rVV10 run on CBr2S4 [Pna21] finished: theoretical band gap = 1.4 eV
HSE06 run on BaVF₆ [R3̄m] finished: theoretical band gap = 3.2 eV
PBEsol run on Ta₃Os [Pm3̄n] finished: theoretical band gap = 0.0 eV
HSE06 run on GdCuSTe [R3̄m], +1% uniaxial strain along [0001], other dimensions held finished: theoretical band gap = 1.7 eV
r2SCAN run on NbZrW₂C₄ [Imma], Imma order with 62% unlike pairs finished: theoretical band gap = 0.0 eV
HSE06 run on CdS₂O₇ [P1̄], on the lattice of MgS2O7 finished: theoretical band gap = 6.4 eV
HSE06 run on Ni₈AuInSn₂ [P3m1], at 8 GPa finished: theoretical band gap = 0.0 eV
HSE06 run on ordered Sn₀.₂Ge₀.₈S [Immm] finished: theoretical band gap = 0.0 eV
r2SCAN run on L10 CoPt [P4/mmm], -2.25% biaxial strain in the (001) plane, other dimensions held finished: theoretical band gap = 0.0 eV; vs expt.: unstrained CoPt (phase not stated): band gap 0 eV (metallic, no gap)
LDA run on Hg6S2SeTe3 [P3m1] finished: theoretical band gap = 0.0 eV
GFN1-xTB (tight binding) run on 4H-SiC [P63mc], +2.4% shear strain between [1-100] and [0001] finished: theoretical band gap = 2.4 eV; vs expt.: unstrained SiC (4H, P63mc): band gap 3.2 eV (scanning tunnelling spectroscopy)
r2SCAN run on Cs₂AlGaC₄O₁₂ [P1̄], -1% uniaxial strain along [100] finished: theoretical band gap = 4.8 eV
LDA run on CO2 [P6222] finished: theoretical band gap = 6.3 eV
PBEsol+DMFT run on BaPbTiNbO₆ [I4/mmm], at 1.5 GPa finished: theoretical band gap = 0.0 eV
DD-r²SCANH run on BaCa₂InO₄F [I4/mcm] finished: theoretical band gap = 6.0 eV
optPBE-vdW run on ScNi4As2 [P42/mnm] finished: theoretical band gap = 0.0 eV
LDA+SOC run on InAlPSb [P3m1], on the lattice of InGaPSb finished: theoretical band gap = 0.0 eV
rev-vdW-DF2 run on W2MoSe6 [P-6m2], +1.5% biaxial strain in the (0001) plane finished: theoretical band gap = 0.9 eV
HSE06 run on Zn₅In₂S₈ [I4̄m2], +1.6% uniaxial strain along [110] finished: theoretical band gap = 2.6 eV; vs expt.: unstrained Zn5In2S8 (hexagonal): band gap 2.84 eV
HSE06 run on In₃Ga₃Al₄P₆As₄ [Cm] finished: theoretical band gap = 1.8 eV
AM05 run on TlYbF₃ [Pm3̄m] finished: theoretical band gap = 0.0 eV
HSE06 run on W3VS8 [P-6m2], on the lattice of W3VSe8 finished: theoretical band gap = 0.0 eV
SG4 run on Sn5C [Fmmm] finished: theoretical band gap = 0.0 eV
HSE06 run on Ca₂IrZnC [P4/mmm] finished: theoretical band gap = 0.0 eV
HSE06 run on MgBeSnPbAs₄ [P1] finished: theoretical band gap = 0.6 eV
r2SCAN run on RbZn4As3 [P4/mmm] finished: theoretical band gap = 0.3 eV; vs expt.: band gap 0.58 eV (polycrystal, Arrhenius fit of intrinsic resistivity above 595 K)
r2SCAN run on Nb₃VO₈ [Pmmm], -0.8% uniaxial strain along [100] finished: theoretical band gap = 0.0 eV
HSE06 run on TaNb₂MoC₄ [Cm], +1.8% shear strain between [100] and [010] finished: theoretical band gap = 0.0 eV
PBEsol run on eta-AuSn₄ [Ccce], +3.6% uniaxial strain along [100], other dimensions held finished: theoretical band gap = 0.0 eV
DD-PBE0 run on monoclinic benzene (C₆H₆), +1.5% biaxial strain in the (001) plane finished: theoretical band gap = 7.1 eV
evGW0@r²SCAN run on BeZnSiGeAs4 [C2], I-4 order finished: theoretical band gap = 1.4 eV
r²SCAN+SOC run on Sr₂Ga₂Bi [Cmmm], +3% biaxial strain in the (001) plane, other dimensions held finished: theoretical band gap = 0.0 eV